According to PBE+D3(BJ), CaCdCl4 in P2/m has a shear modulus (Hill average) of 9.05 GPa, a Young's modulus (Hill average) of 23.25 GPa and a Poisson's ratio (Hill average) of 0.285.
At the LAK level, B1 carborundum (remark: doubtful: it includes the strain energy of another functional's geometry) shows an energy relative to the R3m structure of 909.9 meV/atom.
At the PET-OMat-S (machine-learned potential) level, Al3Ga2N6Y in Cm shows a volume of 12.2 Å³/atom.
According to PBEsol, HfO8Zr3 in P-4m2 ((001) biaxial strain, ε = -2%) has a hole mass (harmonic mean over directions) of 1.134 m_e, an energy relative to the unstrained cell of 17.14 meV/atom and a mean in-plane stress, positive in tension of -12.37 GPa.
According to AM05, Br6SbTl3 in Fm-3m (P = 6 GPa) has a volume of 32.5 Å³/atom.
According to LDA, Cu2GaInO4 in C2/m has a lowest optical phonon at the zone centre (negative if imaginary) of 96.04 cm⁻¹.
At the rev-vdW-DF2 level, Ge4SSe3 in Pm shows a volume of 22.9 Å³/atom.
According to TPSS, Cd4HfO8Sn in P2/m (P = 7.5 GPa) has a mean electron mass of 0.20 m_e.
Measurements on ZnTe (F-43m) find an electronic permittivity of 7.28. At the PBEsol level, ZnTe (zinc telluride) (remark: doubtful) shows a mean electronic relative permittivity of 9.071.
In experiments on TiZn (Pm-3m), a = 3.146 Å (B2 (CsCl type)). At the PBEsol level, CsCl-type TiZn shows a density of 6.304 g/cm³, a mean distance to the nearest neighbour of 2.686 Å, a lattice constant a of 3.101 Å and a mean distance from the Ti site to its 8 nearest neighbours of 2.686 Å.
According to PBE+D3(BJ), HfSe6SnZr in P3m1 has a lattice constant a of 3.762 Å, a lattice constant c of 18.20 Å, a density of 6.418 g/cm³ and a mean distance to the nearest neighbour of 2.692 Å.
At the RPBE level, AgBiCs2Sb2 in P-4m2 shows a calculated band gap of 0.00 eV.